{"formula": "CaMg11Pd", "sg": "P-1", "case": "neutral Pd antisite on the Mg site (Pd(Mg)) (next to 2 Ca, 9 Mg and 1 Pd), 26-site supercell", "xc": "DFT (r2SCAN)", "average displacement of first-nearest-neighbor atoms away from the defect site [Å]": -0.114, "maximum displacement of a host atom from its unrelaxed position [Å]": 0.561}
{"formula": "CaAgBi", "sg": "P63mc", "case": "(10-10) surface, film thickness 4.2 Å", "xc": "BEEF-vdW", "E_vac − E_VBM [eV]": 4.29}
{"formula": "ScMnFeB2", "sg": "I-4m2", "xc": "DFT (PBEsol)", "heat of formation [eV atom⁻¹]": -0.57}
{"formula": "TiSe2 (titanium(IV) selenide)", "sg": "P63/mmc", "case": "free-standing 2D crystal, 3L", "xc": "r²SCAN+rVV10", "work function Φ [eV]": 5.56}
{"formula": "CoPd3", "sg": "R-3m", "case": "(11-20) surface, 4.0 Å film", "xc": "DFT (r2SCAN)", "D(E) averaged from about 0.2 eV below to about 0.2 eV above EF [states/eV per atom]": 1.050, "spin polarization near EF [%]": -66.27, "largest single-site spin moment (m_max) [Bohr magnetons]": 2.247}
{"formula": "Nb4AuAlC2", "sg": "P-6m2", "xc": "PET-OMat-S (machine-learned potential)", "softest optical mode frequency at q = 0 (negative if unstable) [1/cm]": 65.00}
{"formula": "ordered Hf0.75Zr0.25Fe", "sg": "P4/mmm", "case": "(110) surface, film thickness 11.0 Å", "xc": "DFT (r2SCAN)", "average distance from each atom to its closest neighbor [Å]": 2.642, "distance between the top and bottom atomic planes of the slab [Å]": 9.102, "shortest interatomic distance [Å]": 2.536}
{"formula": "NbPtS3Se", "sg": "Pm", "case": "neutral S vacancy (V(S)) (site 1 of 3), 24 atoms per supercell, pure elements as reference", "xc": "rev-vdW-DF2", "E_f [eV]": 1.42}
{"formula": "ZrNiAl", "sg": "P-62m", "xc": "DFT (r2SCAN)", "a [Å]": 6.839, "c lattice constant [Å]": 3.517, "measured": "a = 6.915 Å (X-ray diffraction)"}
{"formula": "W2Cr2CN3", "sg": "P-6m2", "case": "B substituting for C, 1 in 4", "xc": "r²SCAN+SOC", "D(E) averaged from about 0.4 eV below to about 0.4 eV above EF [states/eV per atom]": 0.527}
{"formula": "Sc2SiTe", "sg": "R-3m", "case": "(10-10) surface, film thickness 6.8 Å", "xc": "hybrid DFT (HSE06)", "D(E) averaged from about 0.2 eV below to about 0.2 eV above EF [states/eV per atom]": 0.501}
{"formula": "cubic spinel zinc orthogermanate", "sg": "Fd-3m", "xc": "rigid-ion Morse (force field)", "mean atomic volume [Å³ per atom]": 10.0, "measured": "Zn2GeO4 (R-3): volume 13.41 Å³/atom (diffraction)"}
{"formula": "Cr2Pd4AgAu", "sg": "I4/mmm", "xc": "HISS", "theoretical VBM–CBM gap [eV]": 0.00}
{"formula": "Ta3NbMn2Ru6", "sg": "I4mm", "xc": "MS-PBEl", "remark": "doubtful: it includes the strain energy of another functional's geometry", "Ta2MnRu3–Nb2MnRu3 mixing energy (P4/mmm endmembers as reference) [meV per atom]": -0.432}
{"formula": "Cu2Zn3", "sg": "Fdd2", "xc": "DFT (r2SCAN)", "D(E) averaged from about 0.4 eV below to about 0.4 eV above EF [states/eV per atom]": 0.196}
{"formula": "Co5Pt3Ge4", "sg": "Pm", "xc": "DFT (PBEsol)", "heat of formation [eV atom⁻¹]": -0.23}
{"formula": "MnFe2Rh9", "sg": "P4/mmm", "case": "neutral Fe vacancy (V(Fe)), 48-site supercell", "xc": "DFT (PBEsol)", "remark": "not the ground state", "D(E) averaged from about 0.4 eV below to about 0.4 eV above EF [states/eV per atom]": 1.258, "spin polarization near EF [%]": 26.78, "largest single-site spin moment (m_max) [Bohr magnetons]": 2.881}
{"formula": "Cr3GeC", "sg": "Cmcm", "case": "Ge-site Ga (Ga(Ge)), 1 out of 6", "xc": "DFT (PBEsol)", "D(E) averaged from about 0.4 eV below to about 0.4 eV above EF [states/eV per atom]": 1.026, "spin polarization near EF [%]": 5.43, "largest single-site spin moment (m_max) [Bohr magnetons]": 0.595}
{"formula": "cubic antiperovskite Na3TeH", "case": "Te-site Sb (Sb(Te)), 1 out of 8", "xc": "DFT (PBEsol)", "theoretical largest gap near EF [eV]": 1.978, "theoretical occupied-unoccupied gap [eV]": 0.000}
{"formula": "CaCu6O8", "sg": "Fm-3m", "xc": "TASK", "D(E) averaged from about 0.4 eV below to about 0.4 eV above EF [states/eV per atom]": 0.463}
{"formula": "Mo2C", "sg": "Pnnm", "case": "(001) surface, 10.5 Å film", "xc": "hybrid DFT (HSE06)", "remark": "doubtful: it includes the strain energy of another functional's geometry", "surface energy σ [J/m²]": 3.39}
{"formula": "rocksaline MgMoN2", "case": "Mg-site Te (Te(Mg)), 1 out of 8", "xc": "hybrid DFT (HSE06)", "theoretical largest gap near EF [eV]": 0.509, "theoretical occupied-unoccupied gap [eV]": 0.000}
{"formula": "Hf2Ni12P7", "sg": "P-6", "case": "Hf-site W (W(Hf)) (18-fold site), 1 out of 4", "xc": "DFT (r2SCAN)", "a [Å]": 8.927, "c lattice constant [Å]": 3.516, "mean distance between the dopant and its 18 nearest neighbours [Å]": 2.902, "ΔV_atom/V_atom [%]": -1.014}
{"formula": "LaIrIn4", "sg": "Pmma", "case": "(001) surface, film thickness 22.3 Å", "xc": "PET-OMAD-S (machine-learned potential)", "surface energy σ [J/m²]": 0.77}